rigid-ion Morse (force field) run on α-cristobalite silicon(IV) oxide finished: VRH shear modulus G = 38.93 GPa, Hill Young's modulus EH = 66.28 GPa, C11 = 61.07 GPa, C12 = 8.69 GPa, C13 = -5.02 GPa, C33 = 40.62 GPa; vs experiment: shear modulus = 39.1 GPa (Hill average of Brillouin-scattering elastic constants), Young's modulus = 65 GPa (low cristobalite, 296 K), C11 = 59.4 GPa (Brillouin scattering), C12 = 3.8 GPa (single crystal, Brillouin scattering), C13 = -4.4 GPa (single crystal, Brillouin scattering), C33 = 42.4 GPa (single crystal, Brillouin scattering)
PET-OMat-S (machine-learned potential) run on NbW2PdSi5 (space group Cm) finished: VRH shear modulus G = 73.77 GPa, Hill Young's modulus EH = 195.3 GPa, Poisson's ratio (Hill) = 0.323, longitudinal wave speed cL in a polycrystal = 5.602 km/s, transverse elastic wave velocity in the polycrystal = 2.862 km/s, θD from elastic constants = 391.5 K
PET-OMat-S (machine-learned potential) run on Sn4Te3Se (space group R3m) finished: VRH shear modulus G = 17.48 GPa, Hill Young's modulus EH = 43.99 GPa, C11 = 58.96 GPa, C12 = 16.76 GPa, C13 = 22.48 GPa, C33 = 36.61 GPa
GGA-PBE run on cubic perovskite lead(II) titanate finished: VRH shear modulus G = 91.00 GPa, Hill Young's modulus EH = 232.3 GPa, C11 = 282.2 GPa, C12 = 118.7 GPa, C44 = 97.70 GPa; vs experiment: C11 = 234 GPa (cubic paraelectric, 783 K), C44 = 62 GPa (cubic paraelectric, 783 K); PbTiO3 (P4mm): Young's modulus = 81 GPa (298 K)
PET-OMat-S (machine-learned potential) run on NbSiC2 (space group P63mc) finished: VRH shear modulus G = 80.08 GPa, Hill Young's modulus EH = 209.9 GPa, C11 = 321.0 GPa, C12 = 112.8 GPa, C13 = 109.6 GPa, C33 = 355.2 GPa
MACE-MPA-0 (machine-learned potential) run on Cs2TaNbO6 (space group P4/mmm) finished: VRH shear modulus G = 106.1 GPa, Hill Young's modulus EH = 262.5 GPa, C11 = 309.4 GPa, C12 = 94.59 GPa, C13 = 94.60 GPa, C33 = 309.9 GPa
EAM (force field) run on L12 Au3Ni (space group Pm-3m) finished: VRH shear modulus G = 38.74 GPa, Hill Young's modulus EH = 107.8 GPa, C11 = 193.6 GPa, C12 = 149.8 GPa, C44 = 56.78 GPa, Poisson's ratio (Hill) = 0.391
GFN1-xTB (tight binding) run on ZrSe2 (space group P-3m1), at 3 GPa (remark: doubtful: it relaxed to a cell whose proportions differ from the given one's by over 8%) finished: VRH shear modulus G = 21.16 GPa, Hill Young's modulus EH = 56.55 GPa, C11 = 104.7 GPa, C12 = 36.15 GPa, C13 = 37.48 GPa, C33 = 87.12 GPa